Dy2PrK3Te6 (C2/m, no. 12) by r²SCAN+rVV10 (remark: 4f levels left out) -> calculated smallest valence-to-conduction band separation at the same k-point 2.12 eV, calculated fundamental gap including spin–orbit effects 1.23 eV, calculated spin-orbit-corrected direct band-gap energy 2.00 eV
Sr3PbSe4 (Pmmm) by HSE06 hybrid DFT -> calculated smallest valence-to-conduction band separation at the same k-point 2.62 eV, calculated fundamental gap including spin–orbit effects 1.98 eV, calculated spin-orbit-corrected direct band-gap energy 1.98 eV
CaBa2S2I2 (I4/mmm, no. 139) by HSE06 hybrid DFT -> calculated smallest valence-to-conduction band separation at the same k-point 3.84 eV, calculated fundamental gap including spin–orbit effects 3.75 eV, calculated spin-orbit-corrected direct band-gap energy 3.79 eV
Ba4AsS2Br (P2/m, no. 10) by HSE06 hybrid DFT -> calculated smallest valence-to-conduction band separation at the same k-point 0.97 eV, calculated fundamental gap including spin–orbit effects 0.94 eV
WURbO6 (Imma, no. 74) by HSE06 hybrid DFT -> calculated smallest valence-to-conduction band separation at the same k-point 2.48 eV
CoBiS (P213, no. 198) by HSE06 hybrid DFT -> calculated smallest valence-to-conduction band separation at the same k-point 1.09 eV, calculated fundamental gap including spin–orbit effects 0.75 eV, calculated spin-orbit-corrected direct band-gap energy 0.98 eV
BiNbO4 (bismuth niobate) (I41/a, no. 88) by HSE06 hybrid DFT -> calculated smallest valence-to-conduction band separation at the same k-point 4.25 eV, calculated fundamental gap including spin–orbit effects 3.69 eV, calculated spin-orbit-corrected direct band-gap energy 3.90 eV; vs expt.: BiNbO4 (P-1): optical gap = 3.36 eV (at an unstated temperature, by diffuse reflectance, on a polycrystal); BiNbO4 (Pnna): optical gap = 3.08 eV (at an unstated temperature, by diffuse reflectance, on a polycrystal)
Lu2Ge2O7 (lutetium pyrogermanate) (C2/m, no. 12) by HSE06 hybrid DFT -> calculated smallest valence-to-conduction band separation at the same k-point 5.75 eV, calculated fundamental gap including spin–orbit effects 5.66 eV
CrGe2F6 (C2/c, no. 15) by r²SCAN+U+rVV10 -> calculated smallest valence-to-conduction band separation at the same k-point 2.55 eV
NbGaBaO5 (C2/c, no. 15) by HSE06 hybrid DFT -> calculated smallest valence-to-conduction band separation at the same k-point 4.51 eV, calculated fundamental gap including spin–orbit effects 4.43 eV
Sr2CeTcO6 (P21/c) by HSE06 hybrid DFT -> calculated smallest valence-to-conduction band separation at the same k-point 2.63 eV
CoAgF4 (C2/m, no. 12) by r²SCAN+U -> calculated smallest valence-to-conduction band separation at the same k-point 0.83 eV
BiInK2O (P21/m, no. 11) by HSE06 hybrid DFT -> calculated smallest valence-to-conduction band separation at the same k-point 0.77 eV, calculated fundamental gap including spin–orbit effects 0.46 eV, calculated spin-orbit-corrected direct band-gap energy 0.46 eV
ordered Hg0.5Cd0.5Se (Cm, no. 8) by HSE06 hybrid DFT -> calculated smallest valence-to-conduction band separation at the same k-point 0.67 eV, calculated fundamental gap including spin–orbit effects 0.54 eV, calculated spin-orbit-corrected direct band-gap energy 0.54 eV
TiCoI6 (C2/m, no. 12) by r²SCAN+U+rVV10 -> calculated smallest valence-to-conduction band separation at the same k-point 1.09 eV, calculated fundamental gap including spin–orbit effects 0.90 eV
CoRb2I5 (I4mm, no. 107) by HSE06 hybrid DFT -> calculated smallest valence-to-conduction band separation at the same k-point 0.18 eV